L10 FePt (P4/mmm), (101) surface, 10.9 Å film; DFT-PBEsol; workfunction 5.18 eV
TaNbO$_5$ (Pmc2$_1$, No. 26); PBE0; theoretical bandgap energy 4.98 eV
Hf$_3$ZrO$_8$ (Pmm2, No. 25); PBE0@PBE; theoretical largest energy gap near the Fermi level 7.114 eV; theoretical energy separation between the highest filled and lowest empty states 7.114 eV
WMo$_3$S$_8$ (Pm, No. 6), isolated sheet, layer count 2; DFT-r2SCAN (remark: doubtful); electron affinity (EA) 4.14 eV
CSi$_2$ (Imm2, No. 44); Tersoff (force field); volume per atom 12.6 Å3/atom
CSi$_7$ (Cm, No. 8), (010) slab, thickness t = 5.4 Å; DFT-PBEsol; workfunction 4.99 eV
PbSn$_4$Se$_5$ (I4/mmm, No. 139), (100) slab, thickness t = 8.5 Å; r2SCAN+rVV10; electron affinity (EA) 3.69 eV
SnPtS2Se2 (P2/m), sheet, 3 layers; DFT (LDA); hole effective mass (harmonic mean over directions) 0.513 m_0
GaAlNP (P3m1, No. 156), neutral phosphorus vacancy defect (VP), 36-atom supercell, referenced to the pure elements; SevenNet-l3i5 (machine-learned potential); defect formation energy 1.74 eV
ZrTiSi$_4$ (Amm2, No. 38), neutral silicon vacancy defect (VSi) (site 2 of 4), 30-atom supercell, referenced to the pure elements; r2SCAN+SOC (remark: doubtful: it includes the strain energy of another functional's geometry); defect formation energy 0.79 eV
In2ScGaO6 (R3); DFT-PBE (remark: doubtful); hole effective mass (harmonic mean over directions) 1.950 m_0
In$_3$Ga$_2$Al$_3$P$_7$N (Cm, No. 8); HSEsol; theoretical bandgap energy 0.62 eV
Fe$_6$CoNiB$_8$ (C2, No. 5); DFT-PBEsol; mean density of states in a window of roughly ±0.4 eV centred on E$_F$ 0.599 states/eV per atom; spin polarization near the Fermi level -45.47 %; maximum spin magnetic moment on a single atom 1.359 μ_B; ΔH$_{mix}$ relative to Fe$_3$NiB$_4$ (Imm2) and Fe$_3$CoB$_4$ (Imm2) -3.594 meV per atom
LaNiSi (I4$_1$md, No. 109); DFT-r2SCAN; mean density of states in a window of roughly ±0.4 eV centred on E$_F$ 0.729 states/eV per atom
MgSiN2 (P3m1); PET-OMat-S+D3(BJ) (machine-learned potential); volume per atom 10.8 Å3/atom
Cd$_4$SSe$_2$Te (P3m1, No. 156), neutral sulfur vacancy defect (VS), supercell size: 32 atoms; PBE0; theoretical largest energy gap near the Fermi level 1.799 eV; theoretical energy separation between the highest filled and lowest empty states 1.799 eV
MgF$_2$ (Pa$\bar{3}$, No. 205); DFT-HSE06; theoretical largest energy gap near the Fermi level 9.330 eV; theoretical energy separation between the highest filled and lowest empty states 9.330 eV [observed: MgF2 (P42/mnm): band gap 12.4 eV (reflectance)]
MgCd$_2$O$_3$ (P$\bar{3}$m1, No. 164), neutral cadmium vacancy defect (VCd), supercell size: 24 atoms; DFT-PBE; average outward displacement of the defect's nearest neighbors 0.124 Å; max. displacement of host atoms 0.136 Å
B20 RhSi (P213), As substituting for Si, 1 in 16; DFT (LDA) (remark: doubtful: it includes the strain energy of another functional's geometry); substitution energy 1.45 eV
B1 AgCl, (001) slab, thickness t = 5.4 Å; SevenNet-l3i5 (machine-learned potential); E$_{surf}$ 0.10 J/m2
Pb2SSe (R-3m), (11-20) surface, 4.2 Å film; DFT-HSE06; theoretical bandgap energy 2.28 eV [observed: bulk PbS0.5Se0.5 (alloy, Fm-3m): band gap 0.33 eV (300 K)]
CuPt-ordered GaAlAs$_2$, (11$\bar{2}$0) slab, thickness t = 16.0 Å; HSE06@PBE; theoretical lowest direct band-gap energy E$_{dir}$ 1.836 eV
BiSbSeTe2 (P2/m), sheet, 1 layer; r2SCAN+D3(BJ); average nearest-neighbor distance ⟨d$_{NN}$⟩ 2.995 Å; thickness d from the bottommost to the topmost atom 7.188 Å; unit-cell edge length a 4.234 Å; unit-cell parameter b 7.350 Å
SrPbTi2O6 (P4mm), Bi substituting for Ti (site 2 of 2), 12.5% Bi; DFT-PBE; theoretical largest energy gap near the Fermi level 0.975 eV; theoretical energy separation between the highest filled and lowest empty states 0.149 eV [observed: Pb0.5Sr0.5TiO3 (alloy): optical gap 3.55 eV (film)]